Computed values

Crystal	Space group	Case	Method	Remark	Result	experiment
tetragonal Ba₃Zr₂O₇	I4/mmm	neutral O-site vacancy (V_O) (site 2 of 3), periodic cell with 24 atoms	HSEsol	-	computed widest gap near the Fermi level 2.942 eV; computed gap between filled and empty levels 0.000 eV	-
Hf₃S₅Te	-	atomically thin sheet	DFT-PBE	-	computed widest gap near the Fermi level 0.919 eV; computed gap between filled and empty levels 0.919 eV	-
monoclinic PbGe₃Te₄	Cm	neutral Ge antisite on the Te site (Ge_Te) (site 3 of 3), periodic cell with 24 atoms	SCAN	-	computed widest gap near the Fermi level 0.332 eV; computed gap between filled and empty levels 0.000 eV	-
Sn2GeSi	P-4m2	-	DFT-r2SCAN	-	computed widest gap near the Fermi level 0.267 eV; computed gap between filled and empty levels 0.267 eV	-
tetragonal ordered PbZr₀.₅Ti₀.₅O₃	I4mm	Br on the O site (Br_O) (site 2 of 3), 1/18 substitution	DFT-HSE06	-	computed widest gap near the Fermi level 2.619 eV; computed gap between filled and empty levels 0.000 eV; largest spin moment on one atom 0.647 μB	-
tetragonal perovskite PTO	-	Sb on the Pb site (Sb_Pb), 25% Sb substitution	HSEsol	-	computed widest gap near the Fermi level 2.474 eV; computed gap between filled and empty levels 0.524 eV; net spin moment of the cell 0.998 μB; largest spin moment on one atom 0.264 μB	-
rhombohedral STO (SrTiO₃)	R3m	Fe on the Ti site (Fe_Ti), 1/7 substitution	DFT-HSE06	doubtful	computed widest gap near the Fermi level 2.445 eV	undoped SrTiO3 (Pm-3m): band gap = 3.2 eV (powder, photoelectrochemical photocurrent spectrum)
cubic ordered AlAs₀.₇₅P₀.₂₅	P4̄3m	-	DFT-PBEsol	-	computed widest gap near the Fermi level 1.229 eV; computed gap between filled and empty levels 1.229 eV	-
orthorhombic manganese chloride (MnCl₂)	Ccce	Cu on the Mn site (Cu_Mn), 1/8 substitution	DFT-r2SCAN	-	computed widest gap near the Fermi level 2.855 eV; computed gap between filled and empty levels 0.000 eV	-
orthorhombic MgZnSiO₄	Imma	-	TPSS	-	computed widest gap near the Fermi level 3.457 eV; computed gap between filled and empty levels 3.457 eV	-
orthorhombic ordered Ge₀.₂₅Si₀.₇₅O₂	Cmmm	neutral O-site vacancy (V_O) (site 3 of 3), periodic cell with 24 atoms	PBE0@PBE	-	computed widest gap near the Fermi level 4.383 eV; computed gap between filled and empty levels 4.383 eV	-
Cu2ScGaO4	P-3m1	Hg substituting for Sc, 1 in 4	DFT-PBE	-	computed widest gap near the Fermi level 0.564 eV; computed gap between filled and empty levels 0.000 eV	-